Calculated properties

scheelite LaNbO4
functional: r2SCAN+rVV10
cell volume per atom: 14.0 Å3/atom
experiment: LaNbO4 (C2/c): volume = 13.85 Å³/atom (diffraction)

Tl4Cu3CdF12 (space group #204)
functional: r2SCAN
cell volume per atom: 14.8 Å3/atom

TlBiO3 (space group #54)
functional: r2SCAN+rVV10
cell volume per atom: 16.2 Å3/atom

La2Te3O12 (space group #15)
functional: r2SCAN
cell volume per atom: 13.7 Å3/atom

Y2Be2SiO7 (space group P21)
functional: r2SCAN
cell volume per atom: 10.6 Å3/atom
experiment: Y2Be2SiO7 (P-421m): volume = 10.50 Å³/atom (diffraction)

KSc2W6Si6N18 (space group #12)
functional: r2SCAN
cell volume per atom: 12.4 Å3/atom

Sn28O41Se (space group #1)
functional: rev-vdW-DF2
cell volume per atom: 17.7 Å3/atom

InAlSeS (space group Ima2)
functional: r2SCAN
cell volume per atom: 24.4 Å3/atom

NaSr4CuNi4Ga2Te4O24 (space group P-1)
functional: r2SCAN+U
cell volume per atom: 13.4 Å3/atom

GdNiSn2 (space group Pnma)
functional: r2SCAN
cell volume per atom: 21.9 Å3/atom

Ag2MgGeTe4 (space group #121)
functional: r2SCAN+rVV10
cell volume per atom: 31.4 Å3/atom

KTaB2O6 (space group #36)
functional: r2SCAN
cell volume per atom: 14.6 Å3/atom